At the r2SCAN meta-GGA level, B substituting for O in MgO2 [Pa-3] (1 in 32) shows a calculated largest E_g near the Fermi energy of 2.334 eV and a calculated HOMO-LUMO gap of 0.000 eV. When MgO2 (Pa-3) is measured, the optical gap is 4.41 eV (nanostructure, UV-Vis absorption).
According to HSE06 hybrid DFT, a neutral Zn-on-Cd antisite defect (site 3 of 5) in rhombohedral Cd5Zn2S6Se [R3m] (42-atom supercell) has a calculated largest E_g near the Fermi energy of 2.118 eV and a calculated HOMO-LUMO gap of 2.118 eV.
At the WC level, a neutral Ge vacancy in SnGeTe2 [Fdd2] (32-atom cell) shows a calculated largest E_g near the Fermi energy of 0.330 eV and a calculated HOMO-LUMO gap of 0.000 eV.
At the HSE06 hybrid DFT level, a substitutional Pb impurity at the Sn site in tetragonal MgCu2SnSe4 [I-4] (1/4 substitution) (remark: doubtful) shows a calculated largest E_g near the Fermi energy of 0.708 eV.
At the HSE06 hybrid DFT level, a neutral Zn-site vacancy (next to 4 Se) in monoclinic ordered Mg0.5Zn0.5Se0.75Te0.25 [Cm] (32-atom supercell) shows a calculated largest E_g near the Fermi energy of 2.614 eV and a calculated HOMO-LUMO gap of 0.000 eV.
At the PBEsol0 level, BaSr3S4 [Cmmm] shows a calculated largest E_g near the Fermi energy of 3.910 eV and a calculated HOMO-LUMO gap of 3.910 eV.
According to r2SCAN+rVV10, a substitutional Hf impurity at the Pb site in orthorhombic plumbous oxide (1/16 substitution) has a calculated largest E_g near the Fermi energy of 1.585 eV and a calculated HOMO-LUMO gap of 0.552 eV. As measured, undoped PbO (massicot (β), Pbcm) has a band gap of 2.8 eV (approximate value).
According to r2SCAN meta-GGA, trigonal Sn3Ge2Si7 [P3m1] has a calculated largest E_g near the Fermi energy of 0.342 eV and a calculated HOMO-LUMO gap of 0.342 eV.
According to HSE06 hybrid DFT, a neutral Au-on-Cs antisite in CsRbAuP [Amm2] (32-atom cell) has a calculated largest E_g near the Fermi energy of 1.405 eV and a calculated HOMO-LUMO gap of 1.405 eV.
According to HSE06 hybrid DFT, Ga substituting for Zn in PdZnF6 [R-3] (1 in 4) has a calculated largest E_g near the Fermi energy of 2.039 eV, a calculated HOMO-LUMO gap of 0.000 eV, a total magnetization of the cell of 1 Bohr magnetons and a maximum site-projected spin moment of 0.265 Bohr magnetons.
According to TM, Mg substituting for Cr in KCrS2 [R3m] (1 in 7) has a calculated largest E_g near the Fermi energy of 1.575 eV and a calculated HOMO-LUMO gap of 0.000 eV.
According to revPBE0+SOC, triclinic Pb2CdS2Se [P1] (remark: doubtful: it relaxed to a cell whose proportions differ from the given one's by over 8%) has a calculated largest E_g near the Fermi energy of 2.243 eV and a calculated HOMO-LUMO gap of 2.243 eV.
At the HSE06 hybrid DFT level, orthorhombic Na3NbS2Se2 [Fmm2] shows a calculated largest E_g near the Fermi energy of 2.333 eV and a calculated HOMO-LUMO gap of 2.333 eV.
According to r2SCAN+rVV10, a neutral Cd-site vacancy in monoclinic Rb2Cd2OSe2 [C2/m] (28-atom supercell) (remark: doubtful: the moment doesn't fit the electron count, so bands are partly filled on this k-mesh) has a calculated largest E_g near the Fermi energy of 1.734 eV and a calculated HOMO-LUMO gap of 0.000 eV.
According to DD-RSH-CAM, pyrite-type SiN2 has a calculated largest E_g near the Fermi energy of 7.530 eV and a calculated HOMO-LUMO gap of 7.530 eV.
According to HSE06 hybrid DFT, a substitutional Te impurity at the Br site (3-fold site) in monoclinic KBr2Cl [Cm] (1/16 substitution) (remark: doubtful: it relaxed to a cell whose proportions differ from the given one's by over 8%) has a calculated largest E_g near the Fermi energy of 1.463 eV, a calculated HOMO-LUMO gap of 1.463 eV, a total magnetization of the cell of 1 Bohr magnetons and a maximum site-projected spin moment of 0.404 Bohr magnetons.
At the HSE06 hybrid DFT level, a substitutional Si impurity at the P site (site 2 of 2) in tetragonal ordered GaP0.75Sb0.25 [I-42m] (1/12 substitution) shows a calculated largest E_g near the Fermi energy of 0.843 eV, a calculated HOMO-LUMO gap of 0.000 eV and a maximum site-projected spin moment of 0.147 Bohr magnetons.
At the DFT-LDA level, a neutral Ti-site vacancy in tetragonal ordered Sr0.5Ca0.5TiO3 [I-42m] (40-atom supercell) shows a calculated largest E_g near the Fermi energy of 1.963 eV and a calculated HOMO-LUMO gap of 0.000 eV.
At the mBJ level, monoclinic LiBa2ReN4 [P2_1/m] shows a calculated largest E_g near the Fermi energy of 2.796 eV and a calculated HOMO-LUMO gap of 2.796 eV.
According to HSE06 hybrid DFT, chalcopyrite copper thiogallate has a calculated largest E_g near the Fermi energy of 2.146 eV and a calculated HOMO-LUMO gap of 2.146 eV. In the lab, CuGaS2 (I-42d) shows a band gap of 2.38 eV (chalcopyrite, 298 K).
At the B3PW91 level, a neutral As-on-Sb antisite defect (site 1 of 2) in tetragonal ordered InAs0.25Sb0.75 [I-42m] (32-atom supercell) shows a calculated largest E_g near the Fermi energy of 0.382 eV and a calculated HOMO-LUMO gap of 0.382 eV.
At the B1WC level, a substitutional S impurity at the F site in rhombohedral K2TlGaF6 [R-3] (1/18 substitution) shows a calculated largest E_g near the Fermi energy of 3.237 eV, a calculated HOMO-LUMO gap of 1.568 eV, a total magnetization of the cell of 1 Bohr magnetons and a maximum site-projected spin moment of 0.410 Bohr magnetons.
At the HSE06 hybrid DFT level, monoclinic KLiCd3O4 [Cm] shows a calculated largest E_g near the Fermi energy of 2.050 eV and a calculated HOMO-LUMO gap of 2.050 eV.
At the GFN1-xTB (tight binding) level, a substitutional Ge impurity at the Si site (site 5 of 5) in orthorhombic ordered Sn0.125Si0.875C [Pmm2] (14.3% Ge substitution) shows a calculated largest E_g near the Fermi energy of 1.914 eV and a calculated HOMO-LUMO gap of 1.914 eV.
According to GW (G₀W₀@r2SCAN), a neutral S vacancy (site 1 of 2) in ZrS2I2 [P-1] (30-atom cell) has a calculated largest E_g near the Fermi energy of 2.501 eV and a calculated HOMO-LUMO gap of 2.501 eV.
According to DFT (PBEsol), Nb substituting for V in VP2O7 [C2/c] (1 in 4) has a calculated largest E_g near the Fermi energy of 2.702 eV and a calculated HOMO-LUMO gap of 0.000 eV.
At the HSE06 hybrid DFT level, a substitutional Eu impurity at the Y site in monoclinic BaYF5 [C2/c] (1/4 substitution) (remark: doubtful) shows a calculated largest E_g near the Fermi energy of 5.378 eV.
According to evGW0@r2SCAN, monoclinic ordered In0.5Al0.5P [Cm] has a calculated largest E_g near the Fermi energy of 2.205 eV and a calculated HOMO-LUMO gap of 2.205 eV. Experimentally, In0.5Al0.5P (alloy, F-43m) has a smallest direct gap of 2.61 eV (film, 6e+17 carriers per cm³, p-type cladding layer in laser structure, photoreflectance).
At the r2SCAN meta-GGA level, Ti substituting for Ga (site 2 of 2) in CaGa4O7 [C2/c] (1 in 8) shows a calculated largest E_g near the Fermi energy of 3.320 eV and a calculated HOMO-LUMO gap of 0.000 eV.
At the HSE06+D3(BJ) level, Si substituting for N in CuCNS [P63mc] (1 in 8) shows a calculated largest E_g near the Fermi energy of 1.940 eV, a calculated HOMO-LUMO gap of 0.000 eV, a total magnetization of the cell of 1 Bohr magnetons and a maximum site-projected spin moment of 0.147 Bohr magnetons. When undoped CuCNS (P63mc) is measured, the band gap is 3.6 eV.
According to HSE06 hybrid DFT, a substitutional P impurity at the Si site (site 5 of 6) in triclinic Sn2Ge2Si3 [P1] (1/12 substitution) has a calculated largest E_g near the Fermi energy of 0.485 eV and a calculated HOMO-LUMO gap of 0.000 eV.
According to HSE12s, tellurobismuthite (dibismuth tritelluride) has a calculated largest E_g near the Fermi energy of 0.864 eV and a calculated HOMO-LUMO gap of 0.864 eV. Measurements on Bi2Te3 (R-3m) find a band gap of 0.15 eV (300 K).